DFT results

KGaPo2 (I4/mcm); HISS; theoretical smallest direct gap 1.427 eV; hole mass (harmonic mean over directions) 0.489 m_e
orthorhombic Sr1 Te4 Y2 (Cmcm, orthorhombic), (1 1 0) face, 8.3 Å film; r2SCAN; ionization energy 5.52 eV
tetragonal Fr2 H4 Mg1 (I4/mmm, tetragonal), Va_H (q = 0) center (6-fold site), 35-atom cell; r²SCAN+D3(BJ)-ATM; theoretical widest gap near the Fermi level 2.159 eV; theoretical gap between filled and empty levels 0.706 eV
Y2SSe2 (Immm), (010) surface, 11.2 Å film; HSE06; electron affinity 3.81 eV
L12 TiIr₃, In_Ti center, 1 in 8; mBEEF; substitution energy 3.75 eV
rhombohedral Br6 La1 Rb1 Tl2 (R3, rhombohedral); SG4; theoretical widest gap near the Fermi level 3.497 eV; theoretical gap between filled and empty levels 3.497 eV
Y2IrRh (P4/mmm); r2SCAN; density of states within about 0.4 eV of the Fermi level 0.396 states/eV per atom
orthorhombic ordered AgNbSe₂.₅S₀.₅ (Amm2, orthorhombic); PET-OMAD-S (machine-learned potential); energy of formation -0.59 eV/atom
RbMnCl3 (P4/mbm); PBEsol+DMFT (remark: not the ground state); largest lasting moment of a d shell in the paramagnet 4.855 μB; largest instantaneous moment of a d shell 4.869 μB
BaAgSbSe3 (P21/m), (110) surface, 11.3 Å film; PBEsol; surface energy 0.41 J/m2
tetragonal Ir2 Mg1 Nb2 (P4/mbm, tetragonal), W_Nb center, 1 in 12; vdW-DF3-opt2; density of states within about 0.4 eV of the Fermi level 0.636 states/eV per atom
Hf2S2SeTe (Pm), In substituting for Hf (next to 2 S, 2 Se and 2 Te), 1 in 8; r²SCAN+D3(BJ); substitution energy 3.46 eV
vacancy-ordered double perovskite Cs₂TeBr₆ (Fm-3m, cubic), I_Br center, 1 in 24; DSH; theoretical widest gap near the Fermi level 3.657 eV; theoretical gap between filled and empty levels 3.657 eV; vs experiment: undoped Cs2TeBr6 (Fm-3m): optical gap 2.2 eV (optical)
hexagonal Au3 Pd1 (P6₃/mmc, hexagonal), (10-10) face, 9.8 Å film; HSE06; work function 5.19 eV
rhombohedral Br1 F1 I1 La1 (R3m, rhombohedral), S_I center, 1 in 7; HSE06+D3(BJ); theoretical widest gap near the Fermi level 2.878 eV; theoretical gap between filled and empty levels 1.088 eV; net spin moment of the cell 1 μB; largest spin moment on one atom 0.745 μB
Ca2ZrPd9 (P4/mmm); optB88-vdW; density of states within about 0.4 eV of the Fermi level 0.672 states/eV per atom
La3Al2O7 (I4/mmm), Pb substituting for Al, 1 in 8; r2SCAN; substitution energy 7.50 eV
monoclinic Ag4 Al1 Au4 (Cm, monoclinic); PBEsol; energy of formation -0.13 eV/atom
monoclinic ordered InTe₀.₂₅S₀.₇₅ (Pm, monoclinic), Va_In (q = 0) center (site 1 of 4), 32-atom cell; HSE06; theoretical widest gap near the Fermi level 1.222 eV; theoretical gap between filled and empty levels 0.000 eV
monoclinic Ag2 Ge1 Te3 (Cm, monoclinic), Agᵢ (q = 0) center, 30-atom cell; MS-PBEl; density of states within about 0.4 eV of the Fermi level 0.239 states/eV per atom
orthorhombic Au1 Ba5 Rh2 (Fmmm, orthorhombic), Rhᵢ (q = 0) center, 32-atom cell, from the pure elements; SOGGA (remark: doubtful: it includes the strain energy of another functional's geometry); defect formation energy 0.56 eV
MgAg2GeSe4 (I-4); optB86b-vdW; hole mass (harmonic mean over directions) 0.206 m_e
monoclinic Al5 As3 In1 N3 (Cm, monoclinic), Va_N (q = 0) center (next to 4 Al), 36-atom cell, from the pure elements; r²SCAN+D3(BJ) (remark: doubtful: it includes the strain energy of another functional's geometry); defect formation energy 2.88 eV
monoclinic ordered TiSnS₀.₅Se₃.₅ (Cm, monoclinic); r²SCAN+D3(BJ); lattice constant a 11.98 Å; lattice constant b 7.319 Å; lattice constant c 6.533 Å; density 5.323 g/cm³; mean distance to the nearest neighbour 2.560 Å; β of the conventional cell 90.94 °
Na2HgF4 (C2/m), (001) surface, 15.3 Å film; PBEsol; electron affinity 4.06 eV
orthorhombic Au1 Cu5 Zn2 (Pbam, orthorhombic), Ni_Au center, 1 in 4; r²SCAN+rVV10; substitution energy 0.10 eV
L12 Ni3Ge (Pm-3m), Be substituting for Ni, 1 in 24; r²SCAN+rVV10; density of states within about 0.4 eV of the Fermi level 0.492 states/eV per atom
orthorhombic C3 Nb2 Zr1 (Immm, orthorhombic), Va_Zr (q = 0) center, 30-atom cell; r2SCAN; density of states within about 0.4 eV of the Fermi level 0.266 states/eV per atom
rhombohedral N2 Zr3 (R-3c, rhombohedral), Nᵢ (q = 0) center, 30-atom cell; r2SCAN; largest shift of a host atom 0.115 Å
trigonal Pt2 S4 Se2 Sn1 (P3m1, trigonal), Ge_Sn center, 1 in 4; rVV10; substitution energy 0.60 eV
rhombohedral N5 Nb1 Zr4 (R-3m, rhombohedral), Nb_Zr (q = 0) center (site 1 of 2), 30-atom cell; r2SCAN; mean outward shift of the defect site's first shell of neighbours 0.041 Å; largest shift of a host atom 0.201 Å
Ga5 In1 Se5 Te1, 2D form; HISS (remark: doubtful); ionization energy 6.39 eV